## Sr<sub>9</sub>LaPd<sub>4</sub>In<sub>2</sub> in C2/m, far configuration
r2SCAN results
mean density of states in a window of roughly ±0.4 eV centred on E<sub>F</sub>: 0.584 states/eV per atom

## (100) BaPtNiAl<sub>5</sub> surface in Imm2, 6.2 Å thin film
r2SCAN results
specific surface energy: 1.3 J/m2

## ordered MgSn<sub>0.5</sub>Ge<sub>0.5</sub>O<sub>3</sub> in C2/m
PBEsol results
formation enthalpy: -2.1 eV per atom

## ordered AlP<sub>0.6</sub>As<sub>0.4</sub> in C2, Va<sub>P</sub><sup>×</sup> (site 2 of 2), 30 atoms/cell
evGW0@r2SCAN results
theoretical largest energy gap near the Fermi level: 0.890 eV
theoretical electronic gap between occupied and empty levels: 0.830 eV

## InGa<sub>5</sub>As<sub>3</sub>Sb<sub>3</sub> in Pm, Va<sub>Sb</sub><sup>×</sup> (next to 4 Ga), 24-atom supercell, elemental reference states
PBEsol results
remark: doubtful
formation energy: 2.3 eV

## LaPdGe<sub>2</sub>Si, (100) thin film, approximately 11 Å thick, indexed in the unit cell of the ordered structure
HSE06 results
E<sub>vac</sub> − E<sub>F</sub>: 3.9 eV

## MgGeO<sub>3</sub> ilmenite, Zn<sub>Ge</sub>, substituted fraction x = 1/8
TASK results
theoretical largest energy gap near the Fermi level: 5.253 eV
theoretical electronic gap between occupied and empty levels: 0.680 eV
experiment: undoped MgGeO3 (Pbca): optical gap 5.68 eV (polycrystal, 295 K, diffuse reflectance)

## Al<sub>2</sub>Se<sub>3</sub> in P3m1, atomically thin sheet, thickness of 2 layers
r2SCAN+D3(BJ) results
remark: doubtful: the smearing may have much effect on the result
electron affinity (EA): 6.8 eV

## (110) Sr<sub>2</sub>Mn<sub>2</sub>SnO<sub>8</sub> surface in C2/m, 15.5 Å thin film
PBEsol results
ionisation energy: 4.1 eV

## BiAlO<sub>3</sub> in Pcca
SevenNet-0 (machine-learned potential) results
formation enthalpy: -2.1 eV per atom

## (110) CaY<sub>2</sub>Ru surface in P4/mmm, 12.0 Å thin film
r2SCAN results
specific surface energy: 1.0 J/m2

## Ga2SiO5 in Cmcm, Ni substituting for Ga, 25% Ni
PBEsol+DMFT results
largest persistent d-electron local moment in the paramagnet: 1.007 μB
largest instantaneous d-shell magnetic moment: 1.373 μB

## ordered BaSn<sub>0.5</sub>Ge<sub>0.5</sub> in Amm2
LDA results
formation enthalpy: -0.8 eV per atom

## RbZn<sub>2</sub>BO<sub>3</sub>Br<sub>2</sub> in R32, Zn<sub>Br</sub><sup>×</sup>, 36 atoms/cell
r2SCAN0 results
theoretical largest energy gap near the Fermi level: 2.788 eV
theoretical electronic gap between occupied and empty levels: 2.488 eV
net spin magnetic moment per cell: 1 μB
maximum spin magnetic moment on a single atom: 0.150 μB
experiment: undoped RbZn2BO3Br2 (R32): optical gap 5.79 eV (UV absorption edge)

## RuCu<sub>3</sub>Al<sub>8</sub> in Pm-3m, Si<sub>Al</sub>, substituted fraction x = 1/32
r2SCAN+rVV10 results
ΔE<sub>sub</sub>: 0.1 eV

## Na<sub>6</sub>Ca<sub>3</sub>Ge<sub>3</sub>Se<sub>2</sub>Br<sub>16</sub> in P1, far configuration
r2SCAN+D3(BJ)-ATM results
energy change ΔE on forming the pair from isolated defects: -0.045 eV

## Nb<sub>5</sub>Se<sub>2</sub> in I4/mmm, atomically thin sheet, thickness of 2 layers
r2SCAN+D3(BJ) results
mean density of states in a window of roughly ±0.2 eV centred on E<sub>F</sub>: 0.701 states/eV per atom

## FeCu<sub>3</sub>PtPd<sub>4</sub> in Fmm2
PBEsol results
mean density of states in a window of roughly ±0.4 eV centred on E<sub>F</sub>: 0.679 states/eV per atom
near-E<sub>F</sub> spin polarization: -30.61 %
maximum spin magnetic moment on a single atom: 3.158 μB
mixing energy relative to FePt<sub>4</sub>Pd<sub>4</sub> and FeCu<sub>4</sub>Pd<sub>4</sub> in the I4/mmm structure: -21.57 meV per atom

## LaPdCd in P-62m, (10-10) surface, 13.2 Å film
HSE06 results
theoretical bandgap energy: 0.0 eV

## Ag<sub>9</sub>ZnAl<sub>2</sub> in P4/mmm, Cu<sub>Ag</sub> (site 3 of 4), substituted fraction x = 1/18
r2SCAN results
mean density of states in a window of roughly ±0.4 eV centred on E<sub>F</sub>: 0.277 states/eV per atom

## Ba<sub>5</sub>Ga<sub>2</sub>Bi<sub>5</sub> in C2/m
PBEsol results
lowest ω<sub>opt</sub>(Γ) (< 0 if imaginary): 33.57 cm^-1

## trigonal I<sub>3</sub>K<sub>2</sub>Rb in P-3m1, no. 164, (11-20) facet, slab thickness = 12.6 Å
HSE03 results
electron affinity (EA): 1.7 eV

## Zr<sub>10</sub>Ga<sub>3</sub>Sb<sub>3</sub> in P-62m, Va<sub>Zr</sub><sup>×</sup> (8-fold site), 32-atom supercell, elemental reference states
MACE-MPA-0 (machine-learned potential) results
formation energy: 1.8 eV

## RuRh<sub>2</sub>Co<sub>2</sub>Al<sub>5</sub> in Cm
HSE06 results
theoretical bandgap energy: 0.0 eV